First-principles data

| Compound | Space group | System | Functional | Remark | Maximum zone-center phonon frequency (no LO-TO splitting) [cm⁻¹] | measured |
|---|---|---|---|---|---|---|
| MgHgS2 | P-4m2 | - | PBEsol+D3(BJ) | without LO-TO splitting | 368 | - |
| CdSe2Zn | R3m | (0001) biaxial strain, ε∥ = +4.5%, ε⊥ = 0 | SevenNet-l3i5 (machine-learned potential) | without LO-TO splitting | 178 | - |
| CdI2-type Se2Sn | - | under 8 GPa | PBE+D3(BJ) | without LO-TO splitting | 248 | - |
| ClH2LiO | Cmcm | (100)-plane biaxial strain: +1.5% | PET-OMat-S (machine-learned potential) | without LO-TO splitting | 3408 | - |
| B20 CoSi | P213 | -2% biaxial strain in the (001) plane | GFN1-xTB (tight binding) | without LO-TO splitting | 451 | unstrained CoSi (B20 cubic, P213): highest zone-centre phonon 423.4 cm⁻¹ (single crystal, 40 K, inelastic neutron scattering) |
| Cl2CsI | R-3m | applied [0001]–[1-100] shear of +1.5% | PBE+D3 | without LO-TO splitting | 248 | - |
| H2NiO2 | P-3m1 | under 0.5 GPa | rev-vdW-DF2 | without LO-TO splitting | 3594 | H2NiO2 (P-3m1) at ambient pressure: highest zone-centre phonon 3634 cm⁻¹ (powder, FTIR spectroscopy) |
| AlGaN2 | P3m1 | (11-20)-plane biaxial strain: -1% | DFT (PBEsol) | without LO-TO splitting | 714 | - |
| CuPt-ordered InGaSb2 | R3m | +1% biaxial strain in the (0001) plane | PET-OMat-S (machine-learned potential) | without LO-TO splitting | 190 | - |
| fluorite O2Zr | - | under 4 GPa | SevenNet-0 (machine-learned potential) | without LO-TO splitting | 563 | O2Zr (monoclinic, P21/c) at ambient pressure: highest zone-centre phonon 757 cm⁻¹ (highest Raman-active mode, Raman spectroscopy) |
| B2 AlNi | Pm-3m | (110)-plane biaxial strain: +1.6% | EAM (force field) | without LO-TO splitting | 327 | - |
| CdMgNa2 | P6_3/mmc | +4.5% strain along the [1-100] axis, no transverse cell relaxation | MACE-MPA-0 (machine-learned potential) | without LO-TO splitting | 174 | - |
| GaBNAs | P-6m2 | -1% uniaxial strain along [11-20] | PET-OMAD-S+D3(BJ) (machine-learned potential) | without LO-TO splitting | 926 | - |
| rhombohedral KNbO3 | R3m | - | DFT (PBEsol) | without LO-TO splitting | 566 | highest zone-centre phonon 600 cm⁻¹ (A1(TO) frequency) |
| CdO4SnZn2 | Amm2 | - | PET-OMat-S (machine-learned potential) | without LO-TO splitting | 505 | - |
| GeSi | P3m1 | under 1 GPa | Tersoff (force field) | without LO-TO splitting | 512 | Si0.5Ge0.5 (diamond-type random alloy, Fd-3m): highest zone-centre phonon 490 cm⁻¹ (film, 300 K, Raman scattering) |
| orthorhombic tridymite (O2Si) | C222_1 | (001)-plane biaxial strain: -1% | BKS (force field) | without LO-TO splitting | 1261 | unstrained O2Si (rutile (stishovite), P42/mnm): highest zone-centre phonon 967 cm⁻¹ (Raman scattering) |
| AgSn2 | Fm-3m | on the lattice of IrSn2 | DFT (PBEsol) | without LO-TO splitting | 165 | - |
| AlB2 | P6/mmm | -3% biaxial strain in the (0001) plane | DFT (PBEsol) | without LO-TO splitting | 1111 | unstrained AlB2 (hexagonal AlB2-type, P6/mmm): highest zone-centre phonon 980 cm⁻¹ (Raman scattering) |
| 2H-CSi | P6_3mc | (11-20)-plane biaxial strain: -2% | MEAM (force field) | without LO-TO splitting | 1271 | unstrained CSi (3C (zinc blende), F-43m): highest zone-centre phonon 797.5 cm⁻¹ (292 K, FTIR reflectance) |
| NbS4V | I-4m2 | - | PET-OMat-S (machine-learned potential) | without LO-TO splitting | 330 | - |
| Ge5Si | I-4m2 | - | Tersoff (force field) | without LO-TO splitting | 433 | - |
| B2 MgAg | Pm-3m | - | CHGNet 0.3.0 (machine-learned potential) | without LO-TO splitting | 163 | - |
| CdH6Pt | R-3 | - | DFT (PBE) | without LO-TO splitting | 2091 | - |